{"formula": "CdPbO2", "case": "freestanding sheet, in-plane ε_xx = ε_yy = -2%", "xc": "MS2", "electron effective mass [m_e]": 0.81}
{"formula": "YScTi2O6", "sg": "P21/c", "xc": "DFT (PBE)", "magnetic moment [μB/atom]": 0.20}
{"formula": "GeSi2", "sg": "P3m1", "case": "-2.4% biaxial strain in (11-20), no Poisson relaxation", "xc": "DFT (PBEsol)", "remark": "doubtful: the gap is so narrow that the bands may be crossed or inverted", "calculated smallest direct gap [eV]": 1.130}
{"formula": "PbSnO3", "sg": "P4mm", "case": "on the lattice of PbTiO3", "measured": "unstrained PbSnO3 (Fd-3m): band gap 2.8 eV (powder, UV-vis diffuse reflectance)", "xc": "DFT (LDA)", "remark": "doubtful: it relaxed to a cell whose proportions differ from the given one's by over 8%", "calculated smallest direct gap [eV]": 3.010}
{"formula": "indium monoantimonide", "sg": "Pmmn", "measured": "InSb (F-43m): volume 34.12 Å³/atom (diffraction)", "xc": "DFT (LDA)", "volume [Å³/atom]": 26.5}
{"formula": "M'-type yttrium orthotantalate", "case": "ε_biax = +1.5% in the (100) plane", "xc": "DFT (LDA)", "hole mass (harmonic mean over directions) [m_e]": 1.797, "energy relative to the unstrained cell [meV/atom]": 4.807, "mean in-plane stress, positive in tension [GPa]": 4.250}
{"formula": "double perovskite Ba2ZnMoO6", "xc": "PET-MAD-S 1.6+D3(BJ) (machine-learned potential)", "volume [Å³/atom]": 13.2}
{"formula": "Ba2CuO2Te", "sg": "P4/mmm", "case": "+1% uniaxial strain along [001]", "xc": "PET-OMat-S (machine-learned potential)", "volume [Å³/atom]": 23.0}
{"formula": "YSc3In2N6", "sg": "Cm", "case": "-1.5% uniaxial strain along [100]", "xc": "DFT (PBE)", "remark": "doubtful", "electron effective mass [m_e]": 0.37}
{"formula": "CrNiAs", "sg": "P-62m", "case": "-0.75% [11-20] uniaxial strain", "xc": "MACE-MPA-0 (machine-learned potential)", "energy relative to the unstrained cell [meV/atom]": 0.403, "uniaxial stress, positive in tension [GPa]": -1.288}
{"formula": "Mo3VS8", "sg": "P-6m2", "case": "ε_biax = -1.5% in the (0001) plane", "xc": "PBE+D3(BJ)", "density of states within about 0.4 eV of the Fermi level [states/eV per atom]": 0.170, "spin polarisation near the Fermi level [%]": -16.75, "largest spin moment on one atom [μB]": 0.657, "energy relative to the unstrained cell [meV/atom]": 6.879, "mean in-plane stress, positive in tension [GPa]": -4.247}
{"formula": "In2AlP3", "sg": "P3m1", "xc": "DFT (r2SCAN)", "density [g/cm³]": 4.050, "mean distance to the nearest neighbour [Å]": 2.455, "lattice constant a [Å]": 4.070, "lattice constant c [Å]": 9.991, "mean distance from the P site to its 4 nearest neighbours [Å]": 2.495}
{"formula": "V2MnCoAs2", "sg": "R3m", "case": "ε_biax = -3% in the (11-20) plane", "xc": "DFT (PBE)", "energy relative to the unstrained cell [meV/atom]": 27.24, "mean in-plane stress, positive in tension [GPa]": -10.94}
{"formula": "SnGeTe2", "sg": "Pmn21", "xc": "rev-vdW-DF2", "density of states at the Fermi level [states/eV per atom]": 0.028}
{"formula": "YFO", "sg": "Pm-3m", "xc": "DFT (PBE)", "magnetic moment [μB/atom]": 0.52}
{"formula": "wurtzite aluminium nitride", "sg": "P63mc", "case": "ε_biax = -0.8% in the (10-10) plane", "measured": "unstrained AlN (P63mc): static permittivity 8.7 (ceramic, at 1 MHz)", "xc": "PBE+D3(BJ)", "static dielectric constant": 8.4}
{"formula": "Zn3GeO4", "sg": "R3m", "case": "ε_biax = +1.5% in the (0001) plane", "xc": "rev-vdW-DF2", "volume [Å³/atom]": 12.7}
{"formula": "Zn3Ag5", "sg": "Pm", "xc": "DFT (PBEsol)", "volume [Å³/atom]": 15.6}
{"formula": "Y3TlP4", "sg": "Pm-3m", "xc": "DFT (r2SCAN)", "density of states within about 0.2 eV of the Fermi level [states/eV per atom]": 0.205, "shear modulus (Hill average) [GPa]": 45.35, "Young's modulus (Hill average) [GPa]": 115.3, "elastic constant C11 [GPa]": 177.4, "elastic constant C12 [GPa]": 37.02, "elastic constant C44 [GPa]": 33.61}
{"formula": "CdNiO2", "sg": "R-3m", "xc": "PET-OMat-S (machine-learned potential)", "volume [Å³/atom]": 11.4}
{"formula": "Rb2Na2PBr", "sg": "P4mm", "xc": "PET-MAD-S 1.6 (machine-learned potential)", "volume [Å³/atom]": 32.8}
{"formula": "zircon-type hafnium(IV) silicate", "measured": "HfSiO4 (phase not stated): electronic permittivity 3.8", "xc": "PBE+D3(BJ)-ATM", "mean electronic relative permittivity": 3.952, "long-wavelength refractive index (mean over directions)": 1.988, "birefringence (extraordinary less ordinary index)": 0.060}
{"formula": "Mg2ZnS3", "sg": "P3m1", "xc": "MACE-MPA-0 (machine-learned potential)", "shear modulus (Hill average) [GPa]": 22.25, "Young's modulus (Hill average) [GPa]": 59.37, "elastic constant C11 [GPa]": 95.97, "elastic constant C12 [GPa]": 44.41, "elastic constant C13 [GPa]": 37.51, "elastic constant C33 [GPa]": 105.4}
{"formula": "Mg2ZnO3", "sg": "Immm", "case": "-1.6% biaxial strain in the (010) plane", "xc": "PBE0@PBE", "calculated band gap [eV]": 5.67}